Within DFT-LDA, Ti4Mo3Cu [Pmmm] is found to have a N(E) within ~0.2 eV of E$_F$ of 1.102 states/eV per atom.
Within r²SCAN, MnP-type tungsten phosphide [Pnma, no. 62] (biaxial ε$_∥$ = -2%, (010) plane) is found to have an a of 5.622 Å, a b-axis length of 3.329 Å, a c lattice constant of 6.083 Å, a density of 12.53 g/cm³, a nearest-neighbor distance averaged over all atoms of 2.437 Å and a shortest bond length from P to its first coordination sphere of 2.437 Å. As measured, WP (Pnma) has a = 5.717, b = 3.238, c = 6.219 Å (diffraction, on the paper's own axes). As measured, unstrained WP (MnP type, Pnma) has a density of 12.06 g/cm³ (direct density measurement).
K1 Sc1 Se2 [P$\bar{3}$m1, no. 164] was studied in r2SCAN+D3(BJ), where its low-frequency dielectric constant equals 13.
Within PET-MAD-S 1.6+D3(BJ) (machine-learned potential), BaZnOTe [Cmcm] is found to have a frequency of the lowest Γ-point optical mode (negative values denote imaginary frequencies) of -34.55 cm-1.
Within r2SCAN+D4, Al8NP7 [P-4m2] is found to have a formation energy from the elements of -0.8 eV atom⁻¹.
Within GGA-PBEsol, Ag3 Nb1 Se1 Te3 [R3m, no. 160] is found to have a B$_0$ of 55 GPa.
Al9 Nb1 Ti2 [P$\bar{3}$m1, no. 164] was studied in GGA-PBEsol, where its N(E) within ~0.4 eV of E$_F$ equals 0.565 states/eV per atom, its isotropic shear modulus μ (Hill approximation) equals 72.42 GPa, its Young's modulus (Voigt–Reuss–Hill average) equals 180.3 GPa, its highest zone-center phonon frequency of the computed cell equals 351.5 cm-1, its TiAl$_3$–NbAl$_3$ mixing energy (Pm$\bar{3}$m endmembers as reference) equals -0.013 meV atom⁻¹ and its Poisson's ratio (Voigt–Reuss–Hill average) equals 0.245.
barium peroxide [Immm, no. 71] was studied in HSE, where its calculated band-gap energy equals 4.0 eV.